Calculated properties

3R-silver gallium oxide / G0W0 with spin-orbit coupling / computed band gap: 2.13 eV; vs measured: band gap = 2.5 eV (3-layer polytype, powder, diffuse reflectance)
monoclinic ScNa2RbCl6 in C2 / HSE06 / computed band gap: 5.85 eV
cubic NiYSb in F-43m / HSE06 / computed band gap: 0.44 eV
orthorhombic VBO4 in C2221 / r2SCAN / computed band gap: 3.14 eV
tetragonal Cu2BaO2 in I41/amd / r²SCAN+U / computed band gap: 2.19 eV
RbMg4P3 in P4/mmm / r²SCAN+rVV10 / computed band gap: 1.60 eV
Cd2ZnSe2S in Cmc21 / HSE06 / computed band gap: 1.96 eV
monoclinic TiZnGd2O6 in P21/c / HSE06 / computed band gap: 4.81 eV; vs measured: band gap = 3.8 eV (powder, diffuse reflectance)
monoclinic BiTlP2Se6 in P21/c / HSE06 / computed band gap: 1.78 eV; vs measured: band gap = 1.27 eV (powder, 295 K, diffuse reflectance)
orthorhombic InZn3CuS5 in C2221 / HSE06 / computed band gap: 2.19 eV
tetragonal In8CoTm2 in P4/mmm / r2SCAN (remark: 4f levels left out) / computed band gap: 0.00 eV
monoclinic SnHgCu2SeS3 in Cm / HSE06+D3 / computed band gap: 0.78 eV
tetragonal ZnHg3S4 in I-42m / HSE06 / computed band gap: 1.01 eV
zinc blende germanium carbide / HSE06 / computed band gap: 2.39 eV
orthorhombic calcium hafnate / DD-r²SCANH with spin-orbit coupling / computed band gap: 7.19 eV
tetragonal LaBa8 in I4/mmm / r2SCAN / computed band gap: 0.00 eV